Calculated properties

With DFT (PBE), we obtain for magnesium zinc oxide (MgZnO2) in #31 a cell volume per atom of 12.3 Å³ per atom.
With DFT (r2SCAN), we obtain for Ta2W3Ge2Si8 in Fmm2 (+2% biaxial strain in the (001) plane) a cell volume per atom of 14.6 Å³ per atom.
With PET-OMAD-S (machine-learned potential), we obtain for the Ag-Cu-Sn compound Ag11CuSn4 in #42 (ε_biax = -1.5% in the (010) plane) a cell volume per atom of 17.6 Å³ per atom.
Calculations on iron tetraboride in #58 (under 10 GPa) with PET-OMAD-S (machine-learned potential) yield a cell volume per atom of 6.8 Å³ per atom. Measurements on FeB4 (Pnnm) at ambient pressure find a volume of 7.28 Å³/atom (diffraction).
With DFT (PBEsol), we obtain for gallium aluminum phosphide (Ga2AlP3) in #119 (ε_biax = +0.75% in the (001) plane) a cell volume per atom of 20.4 Å³ per atom.
With SevenNet-0 (machine-learned potential), we obtain for HfTaTiN3 in Imm2 a cell volume per atom of 10.8 Å³ per atom.
With DFT (PBE), we obtain for Sr2CaWO6 in Fm-3m a cell volume per atom of 14.5 Å³ per atom. When Sr2CaWO6 (P21/c) is measured, the volume is 13.84 Å³/atom (293 K, diffraction).
Calculations on iron cobalt silicide (Fe3Co3Si2) in #160 with MACE-MPA-0 (machine-learned potential) yield a cell volume per atom of 11.1 Å³ per atom.
Calculations on Al4PAs2Sb in Pmm2 (+2% biaxial strain in the (001) plane) with DFT (PBEsol) yield a cell volume per atom of 24.1 Å³ per atom.
With MACE-MPA-0 (machine-learned potential), we obtain for wurtzite AlSb in P63mc a cell volume per atom of 29.9 Å³ per atom. Measurements on AlSb (F-43m) find a volume of 28.86 Å³/atom (diffraction).
With DFT (r2SCAN), we obtain for Ge1 Si1 Sn1 in #156 a cell volume per atom of 25.7 Å³ per atom.
Calculations on the Mo-Fe-Al compound MoFe2Al in #139 (ε_biax = -3% in the (001) plane) with SevenNet-l3i5 (machine-learned potential) yield a cell volume per atom of 12.5 Å³ per atom.